r²SCAN+rVV10 gives SnSi2O5 (I41/amd) a net magnetic moment μ of 0.0 Bohr magnetons per atom.
r²SCAN+U predicts that W3CuY4Ba8O24 (I4/mmm) has a maximum local magnetic moment of 0.71 μB, a magnetic polarization J of 0.00 T and a ferromagnetic stabilization energy relative to the lowest competing magnetic order of -8 meV per magnetic atom.
the RPA on formation and cohesion (on r²SCAN's orbitals) predicts that AlPt4Hf (I4/mmm) has a ΔE_f^RPA of -1.10 eV/atom and an E_coh (RPA) of 6.41 eV/atom.
HSE predicts that Hf2CdO5 (Cmcm) has a computed direct band gap of 4.97 eV and a computed E_g^SOC of 4.93 eV.
r²SCAN+rVV10 gives SnSiO4 (Pbcn) a density ρ of 6.01 g cm⁻³, an energy above the convex hull of competing phases of 32 meV atom⁻¹ and an E_coh of 5.75 eV/atom.
r²SCAN predicts that Cr2TiZrGe2(11-2) surface (P21/m) has a WF of 4.2 eV.
r²SCAN+rVV10 gives chalcopyrite MgSiN2 (I-42d) a K_0 of 190 GPa. In the lab, MgSiN2 (Pna21) shows a bulk modulus of 184 GPa (powder).
r²SCAN+rVV10 predicts that Ti2MoAs5 (Cm) has a volume of 17 A^3/atom.
r²SCAN predicts that NbRuGaO6 (P2/c) has a volume of 11 A^3/atom.
r²SCAN+rVV10 predicts that MgWMo2Se6 (P1) has a net magnetic moment μ of 0.0 Bohr magnetons per atom.
r²SCAN predicts that LiFe2AlSi2 (P4mm) has a maximum local magnetic moment of 2.27 μB, a magnetic polarization J of 0.60 T, a magnitude of the spin polarisation of the Fermi-level density of states of 29 % and a ferromagnetic stabilization energy relative to the lowest competing magnetic order of 20 meV per magnetic atom.
r²SCAN+rVV10 predicts that TiCo3S5 (P-6m2) has a volume of 17 A^3/atom.
r²SCAN predicts that K2TiO2S (Cmcm) has a ΔH_f of -2.4 eV/atom.
r²SCAN gives Pb2Os5Na3 (P-1) (no spin) a volume of 22 A^3/atom.
r²SCAN predicts that GaVSi2 (P4/nmm) has a volume of 15 A^3/atom.
r²SCAN gives MoWB(102) surface (P4/mbm) a WF of 4.2 eV.